First-principles data

## rock salt yttrium monosulfide(1 0 0) (Fm-3m)
DFT-PBE results
surface formation energy: 0.53 J/m2

## Ca3Ni7In2(0001) (R3m), different cut, spin-unpolarized
DFT-r2SCAN results
surface formation energy: 1.10 J/m2

## HfO2: monoclinic HfO2 with 3 C, 1 F and 1 H added, and 3 O removed, in charge state +2, structure 97d74b
PBEsol results
E_rel (start = 0): -4.86 eV

## rock-salt BaSe (Fm-3m)
DFT-r2SCAN results
magnetic moment: 0.00 μB per atom

## Cu3Au-type Pt3Sn
DFT-r2SCAN results
magnetic moment: 0.00 μB per atom

## Ba3PdO (Pnma)
r2SCAN+rVV10 results
magnetic moment: 0.00 μB per atom

## ZnPo (zinc polonide) (F-43m)
HSE06+D3 results
calculated band gap: 0.62 eV

## HfO2 (2 nm)/SiO2 (1.6 nm) stack with isolated Sn impurities in the top HfO2 layer and a dipole shift of +0.3 V
HSE06 trap levels in a multiphonon trap-assisted tunnelling and Tsu-Esaki device model results
log10(J_gate in A/cm2): -4.67

## AcInSi(1 0 3) (Imma)
DFT-r2SCAN results
work function: 3.81 eV

## Li2SnTeO6 (Pnn2)
DFT-HSE06 results
calculated band gap: 4.28 eV
observed: band gap 4.0 eV

## Si: the Si(001) surface with 1 As, 1 P, 1 Si and 2 H added, structure b2ad48
DFT-r2SCAN results
E_rel (start = 0): -1.04 eV

## double perovskite K2NaAlH6
DFT-r2SCAN results
formation enthalpy: -0.34 eV per atom